{"formula": "YSc2GaN4", "sg": "C2/m", "xc": "PBE", "remark": "doubtful: it includes the strain energy of another functional's geometry", "formation enthalpy [eV/atom]": -1.27}
{"formula": "ordered Hg0.5Zn0.5S", "sg": "R3m", "xc": "MACE-MPA-0+D3(BJ) (machine-learned potential)", "bulk modulus B [GPa]": 65}
{"formula": "C", "sg": "Fd-3m", "case": "+1.5% uniaxial strain along [001]", "xc": "r²SCAN", "volume per atom [Å3/atom]": 5.7, "lab value": "unstrained C (Fd-3m): volume 5.67 Å³/atom (323 K, diffraction)"}
{"formula": "ordered Zr0.5Hf0.5O2", "sg": "P-4m2", "case": "+2% biaxial strain in the (001) plane", "xc": "PET-MAD-S 1.6 (machine-learned potential)", "strain energy [meV atom⁻¹]": 15.91, "average in-plane stress (tensile positive) [GPa]": 11.05}
{"formula": "Tl2SiBrI5", "sg": "I4mm", "xc": "r²SCAN", "formation enthalpy [eV/atom]": -0.66}
{"formula": "ordered Cs0.75Rb0.25F", "sg": "Cmmm", "case": "-1.5% uniaxial strain along [100]", "xc": "PBE", "volume per atom [Å3/atom]": 27.3}
{"formula": "TiHf2NbSi4", "sg": "Pmmm", "case": "+1.6% biaxial strain in the (100) plane, other dimensions held", "xc": "PBEsol", "theoretical Eg [eV]": 0.00}
{"formula": "AgAuS", "sg": "Cmcm", "xc": "LDA", "bulk modulus B [GPa]": 50}
{"formula": "ordered CdW0.5Mo0.5O4", "sg": "P2", "case": "+1.2% uniaxial strain along [001]", "xc": "PBE+rVV10L", "strain energy [meV atom⁻¹]": 0.844, "axial stress under uniaxial loading (tensile positive) [GPa]": 1.766}
{"formula": "titanium dioxide", "sg": "P3_221", "case": "+1.6% biaxial strain in the (0001) plane", "xc": "Buckingham (force field)", "strain energy [meV atom⁻¹]": 1.257, "average in-plane stress (tensile positive) [GPa]": 0.587}
{"formula": "Cd2SnS2Se", "sg": "P3m1", "case": "on the lattice of Cd2ZnS2Se", "xc": "PBE", "mean NN distance [Å]": 2.492, "mean distance between the tin site and the 4 closest atoms [Å]": 2.657}
{"formula": "MgZnTe2", "sg": "R3m", "xc": "PBEsol", "density [g/cm³]": 4.682, "mean NN distance [Å]": 2.681, "lattice parameter a [Å]": 4.405, "unit cell dimension c [Å]": 43.67, "mean distance between the tellurium site and the 4 closest atoms [Å]": 2.710}